Computed values

Experimentally, V (Im-3m) has a Debye temperature of 380 K (compiled low-temperature limit). With DFT-PBEsol, we obtain for bcc V a Debye temperature derived from elastic moduli of 342.0 K.
Calculations on wurtzite BeTe with DFT-PBEsol yield a Debye temperature derived from elastic moduli of 331.4 K.
Calculations on m-LaNbO4 (under 4 GPa pressure) with DFT-PBEsol yield a Debye temperature derived from elastic moduli of 447.3 K.
Calculations on TiSiC2 [P-4m2, tetragonal] with DFT (LDA) yield a Debye temperature derived from elastic moduli of 597.0 K.
With DFT-PBE, we obtain for Na4Br3F [Pm-3m] a Debye temperature derived from elastic moduli of 235.6 K.
Calculations on Ca2AsBr [R-3m, rhombohedral] with PBEsol+D3 yield a Debye temperature derived from elastic moduli of 288.3 K.
With DFT-PBEsol, we obtain for HfNbCN [P3m1, trigonal] a Debye temperature derived from elastic moduli of 573.3 K.
With DFT (LDA), we obtain for NbSiC2 [P-4m2, tetragonal] a Debye temperature derived from elastic moduli of 462.6 K.
With DFT-PBEsol, we obtain for TaSiC2 [P-4m2, tetragonal] a Debye temperature derived from elastic moduli of 396.9 K.
With DFT-r2SCAN, we obtain for TaWTiRu [F-43m, cubic] a Debye temperature derived from elastic moduli of 320.4 K.
With DFT-PBEsol, we obtain for ordered Mg0.5Zn0.5O [P4/mmm, tetragonal] a Debye temperature derived from elastic moduli of 665.0 K.
With DFT-PBE, we obtain for PtAu [P4/mmm, tetragonal] a Debye temperature derived from elastic moduli of 177.3 K.